First-principles data

At the r²SCAN level, CaFe₃O₅ [Cmcm] shows a spin polarisation of the current along its most favourable direction of 0.0 %, a largest altermagnetic splitting between spin-up and spin-down bands of 0.00 eV, an avg. altermagnetic splitting ΔE_avg of 0.000 eV and a stabilization energy of the best altermagnetic state over the best non-altermagnetic state of 2.2 meV per magnetic atom.
At the r²SCAN+U level, WICl₂ [Fdd2] shows a largest altermagnetic splitting between spin-up and spin-down bands of 0.16 eV, an avg. altermagnetic splitting ΔE_avg of 0.034 eV and a stabilization energy of the best altermagnetic state over the best non-altermagnetic state of 0.3 meV per magnetic atom.
According to r²SCAN, KO₂ [C2/c] (remark: the magnetic order is undecided) has a largest atomic magnetic moment of 0.32 μ_B, a saturation magnetization of 0.00 T and an E(lowest non-FM order) − E(FM) of 0.0 meV per magnetic atom.
At the r²SCAN level, Sc₂O₂Se [P6₃/mmc] shows a D_calc of 4.66 g cm⁻³, a formation energy ΔE_cp relative to the most competing phases of 0 meV atom⁻¹ and an atomisation energy per atom of 6.48 eV atom⁻¹.
According to HSEsol, Li₅InTe₄ [I4̄2m] has a total magnetic moment per atom of 0.00 Bohr magnetons per atom.
According to r²SCAN, Sc₂Pb [P6₃/mmc] has a total magnetic moment per atom of 0.64 Bohr magnetons per atom.
According to r²SCAN, NaV₃Se₆ [Cm] (remark: the magnetic order is undecided) has a total magnetic moment per atom of 0.40 Bohr magnetons per atom.
Experimentally, CrS (phase not stated) has a density of 4.09 g/cm³. At the HSE06+D3 level, CrS [I4/m] shows a theoretical direct gap E_g^dir of 1.32 eV and a D_calc of 3.80 g cm⁻³.
Measurements on NaMnF4 (P21/c) find a volume of 12.81 Å³/atom (diffraction). According to r²SCAN+U+rVV10, NaMnF4 [C2/c] has a volume of 12.0 Å³ per atom.
According to HSE, AgFe2OF5 [Imm2] has a largest atomic magnetic moment of 3.89 μ_B, a saturation magnetization of 0.00 T and an E(lowest non-FM order) − E(FM) of -201 meV per magnetic atom.
In the lab, Sb2Te3 (R-3m) shows a density of 6.5 g/cm³ (300 K). At the r²SCAN+D4 level, Sb2Te3 [C2/m] shows a D_calc of 6.15 g cm⁻³.
According to r²SCAN, Rb₂NaCrS₄ [Fddd] has a total magnetic moment per atom of 0.00 Bohr magnetons per atom.
At the r²SCAN level, AgAsSe2 [P21/c] shows a D_calc of 5.08 g cm⁻³, a formation energy ΔE_cp relative to the most competing phases of 40 meV atom⁻¹ and an atomisation energy per atom of 2.81 eV atom⁻¹.
At the r²SCAN level, Eu₃Au₂Zn₂As₄ [P3̄m1] shows a bulk modulus B_0 of 66 GPa.
At the GGA-PBE level, black orthorhombic CsPbI₃ shows a theoretical VBM–CBM gap of 2.53 eV.
At the r²SCAN level, Tm₆AuBi₂ [P6̄2m] shows a D_calc of 11.04 g cm⁻³, a formation energy ΔE_cp relative to the most competing phases of 21 meV atom⁻¹ and a density of states at the Fermi level of 0.77 per eV per atom.
According to PBEsol+DMFT at 600 K, SrMnO₂ [Cmc2₁] (double counting: following, kelvin: 600) has a minimum of the magnetic-ion character at the VBM and at the CBM (DMFT, 0 if gapless or if the gap is set by a wide band) of 0.0 % and a mean persistent Mn moment (DMFT) of 4.8 μ_B.
At the r²SCAN+U level, MnWF₅ [Cm] shows a volume of 14.2 Å³ per atom.
According to r²SCAN, from the Fermi surface, LaYGe₃ [C222₁] has a mean plasma frequency of 1.15 eV.
At the GGA-PBE level, KMnCr₂Te₃ [Pm] shows a D_calc of 5.46 g cm⁻³, a formation energy ΔE_cp relative to the most competing phases of 24 meV atom⁻¹ and an atomisation energy per atom of 3.25 eV atom⁻¹.
According to r²SCAN+rVV10, BaAu₂ [Fm3̄m] has a D_calc of 8.50 g cm⁻³, a formation energy ΔE_cp relative to the most competing phases of 439 meV atom⁻¹, an atomisation energy per atom of 3.62 eV atom⁻¹ and a density of states at the Fermi level of 0.05 per eV per atom.
At the r²SCAN level, Cs₂AgF₆ [I4/mmm] (remark: the magnetic order is undecided) shows a largest atomic magnetic moment of 0.37 μ_B, a saturation magnetization of 0.00 T and an E(lowest non-FM order) − E(FM) of -1 meV per magnetic atom.
According to r²SCAN, ordered Hf₀.₅Zr₀.₅O₂ [P2₁] has a shear modulus G of 113 GPa and a Young's modulus (Y) of 287 GPa.
According to GW (G0W0 from r²SCAN), B₂As [C2/m] (start: r²SCAN) has a theoretical VBM–CBM gap of 2.51 eV.
According to r²SCAN+U, Cu4FeCr3O8 [R-3m] has a D_calc of 5.56 g cm⁻³ and a formation energy ΔE_cp relative to the most competing phases of 3 meV atom⁻¹.
According to r²SCAN+U, FeAlO₃ [R32] has a formation energy per atom of -2.52 eV atom⁻¹.
Experimentally, BiFeO3 (R3c) has an ordered moment of 3.75 μB (R3c, for Fe). Experimentally, BiFeO3 (R3c) has a saturation magnetisation of 0.01488 T (film, 298 K, weak ferromagnetism, maximum field 2387 kA/m). According to PBE+U, rhombohedral BiFeO3 [R3c] has a largest atomic magnetic moment of 3.79 μ_B, a saturation magnetization of 0.00 T and an E(lowest non-FM order) − E(FM) of -230 meV per magnetic atom.
According to r²SCAN, GaSbO₄ [Cmmm] has a total magnetic moment per atom of 0.00 Bohr magnetons per atom.
In the lab, TlNO3 (orthorhombic, Pnma) shows a density of 5.55 g/cm³. At the r²SCAN+rVV10 level, TlNO₃ [Pnma] shows a D_calc of 5.60 g cm⁻³, a formation energy ΔE_cp relative to the most competing phases of 22 meV atom⁻¹ and an atomisation energy per atom of 3.76 eV atom⁻¹.
At the r²SCAN level, CaO₆ [Fddd] shows a D_calc of 2.72 g cm⁻³ and an atomisation energy per atom of 3.48 eV atom⁻¹.
According to r²SCAN, La2SbAs2 [P4/nmm] has a D_calc of 6.42 g cm⁻³, a formation energy ΔE_cp relative to the most competing phases of 124 meV atom⁻¹, an atomisation energy per atom of 4.58 eV atom⁻¹ and a density of states at the Fermi level of 0.58 per eV per atom.
According to r²SCAN+U, CsFeO2 [I-42d] (gap: own, wavelength: 589, thickness: 500) has an Abbe value of 13.2.